DFT results

At the BEEF-vdW level, LiAuSe (Cmcm) (remark: doubtful: it relaxed to a cell whose proportions differ from the given one's by over 8%) shows a mean atomic volume of 26 A^3/atom.
At the HSE06 level, Br$_{4}$I$_{2}$Sn$_{3}$ (No. 164) (under biaxial strain of -1% in the (0001) plane) shows a calculated smallest valence-to-conduction band gap at the same k-point of 2.623 eV.
According to TM, LaGeNbO6 (P-31c) has a calculated smallest valence-to-conduction band gap at the same k-point of 3.205 eV.
According to HSE06, Cd$_{4}$S$_{3}$Se (No. 6) (shear strain of +3% between the [100] and [001] directions) has a ⟨d$_{NN}$⟩ of 2.562 Å, a shortest bond length from Se to its first coordination sphere of 2.633 Å and a longest center-to-vertex distance in the Se coordination polyhedron of 2.660 Å.
According to r2SCAN, Ag$_{3}$La$_{2}$Pt$_{3}$ (No. 38) has a formation energy from the elements of -0.6 eV atom⁻¹.
At the PBEsol level, N$_{6}$Nb$_{5}$Ta (No. 38) shows a mean atomic volume of 11 A^3/atom.
According to MACE-MPA-0 (machine-learned potential), KRbU2O6 (Fm-3m) (+2% uniaxial strain along [111]) has an energy difference ΔE with respect to the unstrained lattice of 2.647 meV per atom and a σ (uniaxial, tension positive) of 2.598 GPa.
According to r2SCAN+rVV10, CoAl7 (Fm-3m) has a mean density of states in a window of roughly ±0.2 eV centred on E$_{F}$ of 0.469 states/eV per atom.
At the vdW-DF-cx level, MoS$_{4}$Sr (No. 141) (under biaxial strain of +4.5% in the (001) plane) shows a directionally averaged hole effective mass (harmonic mean) of 2.071 m₀.
According to PBEsol+SOC, NiRhPdGa (F-43m) (-2% biaxial strain in the (001) plane) has a magnetic moment per atom of 0.2 Bohr magnetons per atom.
At the vdW-DF-cx level, Ge$_{3}$Si$_{4}$ (No. 12) (using the Pt$_{3}$Si$_{4}$ cell parameters) shows a mean density of states in a window of roughly ±0.2 eV centred on E$_{F}$ of 0.401 states/eV per atom.
At the r2SCAN level, HgNiPt$_{4}$ (No. 123) (using the Pt$_{4}$NiZn cell parameters) shows a magnetic moment per atom of 0.3 Bohr magnetons per atom.
According to N12, I$_{2}$KTl (No. 166) (pressure: 4 GPa) has an electron effective mass of 0.36 m₀.
At the PBEsol level, CN$_{2}$Nb$_{2}$W$_{2}$ (No. 1) shows a formation energy from the elements of -0.6 eV atom⁻¹.
At the MS1 level, L12 FePd$_{3}$ (AFM, alternating (110) planes) shows a mean density of states in a window of roughly ±0.4 eV centred on E$_{F}$ of 0.872 states/eV per atom, a maximum local spin moment of 3.538 μ_B and an energy difference E − E(FM start) of 90.48 meV per Fe atom. When FePd3 (Pm-3m) is measured, the ordered moment is 3 μB (for Fe, neutron diffraction).
At the PBEsol level, LiNOSn (No. 59) shows a lowest zone-center optical phonon frequency (negative if imaginary) of 117.9 cm-1.
According to PET-OMat-S (machine-learned potential), CaFe$_{2}$O$_{5}$Y (No. 123) (remark: without LO-TO splitting) has an ω$_{max}$(Γ) of 585 cm-1.
According to HSE06, magnesium hexafluorozirconate (MgZrF$_{6}$) (No. 123) (P4/mmm ordering, 33% unlike pairs) has a ΔE vs. Fm$\bar{3}$m order of 285.8 meV per atom.
According to SevenNet-l3i5 (machine-learned potential), Ni$_{6}$ZnZr (No. 187) has a mean atomic volume of 12 A^3/atom.
According to PBEsol, manganese molybdate (MnMoO$_{4}$) (No. 125) (remark: not the ground state; doubtful: the gap is so narrow that the bands may be inverted) has a directionally averaged hole effective mass (harmonic mean) of 0.676 m₀.
At the vdW-DF-cx level, TiMnTe4 (P-3m1) shows a magnetic moment per atom of 0.5 Bohr magnetons per atom.
At the SCAN level, AsMgPSi (No. 5) (atomic ordering with I212121 symmetry) shows a mean atomic volume of 22 A^3/atom.
At the r2SCAN level, C$_{5}$GePb$_{5}$Sn (No. 25) shows a formation energy from the elements of 1.1 eV atom⁻¹.
At the LDA level, Co$_{2}$NiPd (No. 129) shows a mean atomic volume of 11 A^3/atom.